r2SCAN meta-GGA run on calcium gold silicide (CaAu₂Si) [No. 166] finished: N(E) within ~0.2 eV of EF = 0.356 states/eV per atom, Fermi-surface average of vF = 8.800 10⁵ m/s, unscreened plasma energy averaged over polarisation directions = 6.459 eV, in-plane Drude plasma frequency = 7.692 eV, ħω_p,c = 2.607 eV, orientationally averaged ρλ figure of merit = 11.71 10⁻¹⁶ Ω m²
WC run on AuLuSSe [No. 166] finished: calculated E_gap = 0.69 eV
PBEsol+DMFT run on ordered W₀.₇₅Mo₀.₂₅S₀.₇₅Se₁.₂₅ [No. 156], -2% (0001) biaxial strain finished: calculated E_gap = 0.77 eV
HSE06 hybrid DFT run on barium niobium oxide (BaNb₂O₆) [No. 12] finished: calculated E_gap = 5.00 eV [expt.: BaNb2O6 (C2221): band gap = 3.77 eV (powder, diffuse reflectance)]